Simulation summary

formula; space group; case; measured; theory; remark; highest optical phonon frequency at Γ [cm⁻¹]
ZnIn4N4S; R3m, No. 160; ε_biax = -2% in the (0001) plane; -; PET-OMAD-S (machine-learned potential); without LO-TO splitting; 597
CdTiTeO6; P312, No. 149; -; -; r2SCAN; without LO-TO splitting; 692
TaRuRhGa; F-43m; on the lattice of ZrRuRhGa; -; LDA; without LO-TO splitting; 174
AsSeBr; P2_1/m, No. 11; -; -; rVV10; without LO-TO splitting; 237
HfWCu; P4/nmm, No. 129; -; -; PBEsol; without LO-TO splitting; 213
Sn4S5; I4/m, No. 87; -; -; HSEsol; without LO-TO splitting; 212
MAX-phase Ta2GaC; -; uniaxial ε_[1-100] = +2.4%, ε_⊥ = 0; -; HSE06; without LO-TO splitting; 688
Cd2Hg5Te7; R3m, No. 160; -; -; PBEsol; without LO-TO splitting; 150
GaAl2BP4; P3m1, No. 156; -; -; LDA; without LO-TO splitting; 702
GeSi3; Cmcm, No. 63; -; Si0.75Ge0.25 (diamond-type random alloy, Fd-3m): highest zone-centre phonon 502 cm⁻¹ (film, 300 K, Raman scattering); PBEsol; without LO-TO splitting; 486
Li2BaO2; P-3m1, No. 164; -; -; PBEsol; without LO-TO splitting; 557
Sc2B2O4SeS; Cm, No. 8; lattice parameters set to Y2B2O4SeS values; -; r2SCAN; without LO-TO splitting; 1466
Pt4Pd3In; I4/mmm, No. 139; lattice parameters set to Pt4Pd3Al values; -; r2SCAN; without LO-TO splitting; 228
NbPt2; Immm, No. 71; -; -; PBEsol; without LO-TO splitting; 199
InAl2AsP2; P3m1, No. 156; -; -; r2SCAN; without LO-TO splitting; 436
HP1-silicon(IV) sulfide; -; 8 GPa; SiS2 (bulk chain structure of edge-sharing tetrahedra, Ibam) at ambient pressure: highest zone-centre phonon 630 cm⁻¹ (Raman); PET-OMAD-S+D3(BJ) (machine-learned potential); without LO-TO splitting; 610